First-principles data

Compound	Space group	Case	Method	Remark	Calculated band gap [eV]	experimental value
tetragonal Sr₂NbWO₆	No. 83	under an applied pressure of 12 GPa	r2SCAN+rVV10	-	0.00	-
ZnTe	F-43m	+1.6% biaxial strain in the (001) plane	DFT-PBEsol	-	1.09	unstrained ZnTe (zincblende, F-43m): band gap 2.28 eV (300 K)
tetragonal Ca₂AlTaO₆	No. 123	-	PBE0	-	3.68	-
trigonal CdSiAsCl	No. 156	-	vdW-DF-C09	-	0.00	-
β-PtI₂	-	+3% shear deformation between [100] and [010]	PBE0@PBE	-	2.37	-
monoclinic CuSbS₂O₈	No. 6	ε_biax = -1.6% in the (001) plane	DFT-PBEsol	doubtful: the gap is so narrow that the bands may be crossed or inverted	0.07	-
orthorhombic WMoRu₂Co₄	No. 38	-	DFT-PBEsol	-	0.00	-
cubic ordered RbBr₀.₇₅Cl₀.₂₅	No. 229	at the lattice parameters of Cs₄Br₃Cl	HSE06@PBE	-	5.06	-
rhombohedral PbTiO₃	No. 160	-	GW (G0W0 from PBE)	-	3.81	-
Nb3Rh	Pm-3n	-1.6% biaxial strain in the (001) plane	DFT-PBEsol	-	0.00	unstrained Nb3Rh (Pm-3n): band gap 0 eV (a metal, no gap)
orthorhombic Hf₅Nb	No. 25	-	DFT-PBE	-	0.00	-
chalcopyrite ZnSnSb₂	-	-	mBJ	-	0.42	band gap 0.4 eV (chalcopyrite)